PBEsol predicts that monoclinic Cd3HfSe2Br6 (space group No. 14) (at the lattice parameters of Hg3HfSe2Br6) has a hole effective mass (harmonic mean over directions) of 1.192 m0.
WC gives an isolated sheet of As5P (remark: doubtful) a conduction band minimum below the vacuum level of 3.8 eV.
r²SCAN predicts that monoclinic Mn2As2O7 (manganese pyroarsenate) (space group No. 12) (ferromagnetic order) has a V/N of 13 Å³ per atom. Experiment gives Mn2As2O7 (C2/m) a volume of 12.57 Å³/atom (295 K, diffraction).
AM05 predicts that FeCoPdNi (space group P2/m) (+0.5% biaxial strain in the (001) plane) has a D(E) averaged from about 0.2 eV below to about 0.2 eV above E_F of 0.962 states/eV per atom, a Fermi velocity averaged over the Fermi surface of 3.098 10⁵ m/s, a spin polarisation of the electronic states near the Fermi level of -69.18 % and a highest spin magnetic moment among all atomic sites of 2.821 μB.
r²SCAN+D3(BJ) predicts that triclinic C7H3ClN2O2 (space group No. 2) ((001) plane strained biaxially by +1.5%) has a V/N of 12 Å³ per atom. In experiments on unstrained C7H3ClN2O2 (P-1), the volume is 12.91 Å³/atom (294 K, diffraction).
r²SCAN gives Fe9Al2Ga (space group C2/c) (remark: doubtful: it includes the strain energy of another functional's geometry) a ΔE_f of -0.1 eV atom⁻¹.
MACE-MPA-0 (machine-learned potential) gives orthorhombic WIr2Co (space group No. 40) a Voigt–Reuss–Hill shear modulus of 185.1 GPa, a modulus of elasticity (Hill average) of 473.3 GPa, a relative energy E_rel (reference: Amm2 structure) of 6.81 meV atom⁻¹, a ν_VRH of 0.279, a v_L (polycrystal) of 5.651 km/s and a transverse elastic wave velocity in the polycrystal of 3.131 km/s.
LDA predicts that orthorhombic BaAsF (space group No. 63) (remark: doubtful: the k-mesh, or the interpolation on it, may be too coarse) has a D(E) averaged from about 0.2 eV below to about 0.2 eV above E_F of 0.177 states/eV per atom.
r²SCAN gives ScNiPd3In (space group R3m) a calculated E_g of 0.0 eV.
rev-vdW-DF2 gives rhombohedral InBi2Te4 (space group No. 166) (R-3m-ordered, unlike-pair fraction 40%) a V/N of 33 Å³ per atom.
EV93 predicts that triclinic C4H5N3O2 (space group No. 1) (at 4 GPa) has a calculated minimum direct band gap of 2.183 eV.
r²SCAN predicts that triclinic MgBi4O8 (space group No. 2) has an optical absorption threshold at 10 per micron of 1.629 eV, an optical reflectivity at a wavelength of 589 nm of 18.43 %, an optical constant n at 589 nm of 2.368, an extinction coefficient κ (λ = 589 nm) of 0.519, an optical constant n at 193 nm of 2.005 and an extinction coefficient κ (λ = 193 nm) of 1.643.
MACE-MPA-0 (machine-learned potential) predicts that tetragonal NiAu6Al (space group No. 123) has a single-crystal elastic constant C44 of 31.25 GPa, a highest Γ-point phonon frequency of the simulation cell of 160.3 cm⁻¹, a ν_VRH of 0.415, a v_L (polycrystal) of 3.268 km/s, a transverse elastic wave velocity in the polycrystal of 1.244 km/s and a θ_D from elastic constants of 164.3 K.
SevenNet-l3i5 (machine-learned potential) gives trigonal CaTiSeO6 (space group No. 149) an incompressibility of 103 GPa.
r²SCAN+D3(BJ) predicts that demicheleite-(Br) (BiSBr) (space group Pnma) has a V/N of 27 Å³ per atom. As measured, it has a volume of 26.00 Å³/atom (diffraction).
HSE06+D3 gives triclinic C34H44 (space group No. 2) a maximum first-shell bond length around carbon of 1.502 Å.
TM predicts that tetragonal GdCo2Ge2 (space group No. 139) has a D(E) averaged from about 0.4 eV below to about 0.4 eV above E_F of 0.625 states/eV per atom and a highest spin magnetic moment among all atomic sites of 6.820 μB.
PBEsol gives rhombohedral LaYSbBi (space group No. 160) (uniaxial [11-20] strain of -2%) a V/N of 32 Å³ per atom.
r²SCAN+rVV10 predicts that MnSeSN3Cl2 (space group P-1) has a volumetric mass density of 3.117 g/cc, a mean nearest-neighbour (NN) spacing of 1.803 Å, a length of lattice vector a of 5.623 Å, a lattice parameter b of 7.072 Å, a cell parameter along the c axis of 7.872 Å and an average nearest-neighbor distance at the 2-coordinate Mn site of 1.827 Å.
PBEsol predicts that tetragonal MnFe4Co2Pt (space group No. 139) has a v_L (polycrystal) of 5.647 km/s, a transverse elastic wave velocity in the polycrystal of 2.925 km/s and a θ_D from elastic constants of 427.2 K.
HSE06 gives cubic Cr4AgCdSe8 (space group No. 216) a ΔE_f of -0.8 eV atom⁻¹.
LDA predicts that triclinic C14H22CuN4 (space group No. 2) has a magnetic moment of 0.0 Bohr magnetons per atom.
mBJ predicts that tetragonal ZrSnSi2O8 (space group No. 82) ((001) plane strained biaxially by -3%) has a calculated minimum direct band gap of 4.743 eV.
r²SCAN gives orthorhombic CoCu3 (space group No. 63) (up-down-up-down spin configuration) a magnetic moment of 0.0 Bohr magnetons per atom.